When La2SrTe4 (I-42d) is calculated with AMSET (on HSE06's bands), the photodiode electron mobility μ_n is 45.7 cm²/(V s) and the mobility μ_p of holes in the photodiode material is 36.2 cm²/(V s).
We ran r²SCAN on AuSrO2 (C2/m) and found that its atomic volume is 15.8 Å^3/atom.
When ZnTe (F-43m) is measured, the volume is 28.22 Å³/atom (diffraction). When zinc telluride is calculated with r²SCAN, the atomic volume is 28.6 Å^3/atom.
We ran r²SCAN+U on InCrB2O6 (R-3) (remark: the magnetic order is undecided) and found that its net magnetic moment μ is 0.30 Bohr magnetons per atom.